Calculated properties

Compound	Symmetry	Method	Mean atomic volume [Å^3/atom]	experiment
tetragonal MgTaRh₂	P4/mmm, No. 123	DFT-PBEsol	15.4	-
CaCoSb2	P4/nmm	PET-OMat-S (machine-learned potential)	23.8	-
hexagonal Sc₃Ti₃FeBi₂	P6̄2m, No. 189	DFT-PBEsol	20.1	-
Li2RuBr6	R-3	DFT (LDA)	22.3	-
orthorhombic strontium tungstate (SrWO₄)	Cmc2₁, No. 36	DFT (r2SCAN)	13.5	-
monoclinic VH₄O₂I₂	C2/m, No. 12	DFT (r2SCAN)	19.3	-
Ti2AlC	R3m	DFT (r2SCAN)	13.9	-
double perovskite strontium yttrium tantalate	-	r²SCAN+D3(BJ)-ATM	14.0	volume 14.04 Å³/atom (293 K, diffraction)
CuHgSI	Pna21	hybrid DFT (HSE06)	27.0	volume 26.11 Å³/atom (diffraction)
tetragonal Co₂NiGa₃	P4/mmm, No. 123	PET-OMat-S (machine-learned potential)	12.1	-
rhombohedral cesium hexafluoroaurate (CsAuF₆)	R3̄m, No. 166	DFT (r2SCAN)	18.6	-
In4Sb4SeS3	Cm	rev-vdW-DF2	31.2	-
tetragonal La₂YSb₂	P4/mbm, No. 127	PET-OMAD-S (machine-learned potential)	30.6	-
tetragonal Mg₄NbPd₅	P4/mmm, No. 123	DFT (r2SCAN)	15.7	-
monoclinic Sc₆Sb₅Se	C2/m, No. 12	PET-OMAD-S (machine-learned potential)	23.7	-
Rb2CuAgHfTe4	C222	DFT (r2SCAN)	33.7	-
Nb2CoIrPb2	P-4m2	DFT (r2SCAN)	19.5	-
In4GaAs5	I-4	DFT (r2SCAN)	27.2	-
monoclinic Y₂Ag₂SeSTe₂	Cm, No. 8	DFT (r2SCAN)	26.5	-
tetragonal Sc₄CSeS₂	I4/mmm, No. 139	DFT-PBEsol	16.7	-
monoclinic Ba₄CrCuF₁₂	C2/m, No. 12	DFT-PBEsol	15.6	-
tetragonal NiAuSn₄	P4/mmm, No. 123	r²SCAN+rVV10	22.3	-
orthorhombic TiRhZn	Cmcm, No. 63	DFT-PBEsol	14.6	-
tetragonal YBiO₂I₂	P4mm, No. 99	BEEF-vdW	26.5	-
orthorhombic Ca₂ZnO₃	Cmc2₁, No. 36	r²SCAN+D3(BJ)	14.5	-
rhombohedral Ti₇Sn₄	R3̄m, No. 166	r²SCAN+D3(BJ)-ATM	18.7	-
MgAl3Sc2Cd2	Immm	r²SCAN-L	19.2	-
orthorhombic SnHfS₃	Pnma, No. 62	PET-OMAD-S (machine-learned potential)	22.9	volume 23.42 Å³/atom (diffraction)
TaV3Te8	R-3m	r²SCAN+D3(BJ)	27.0	-
Ir4AgCu	Amm2	DFT-PBEsol	14.1	-
tetragonal neodymium arsenate (NdAsO₄)	I4₁/a, No. 88	DFT-PBEsol	12.4	-
Sc4CuAg5	Cmmm	MACE-MPA-0 (machine-learned potential)	19.1	-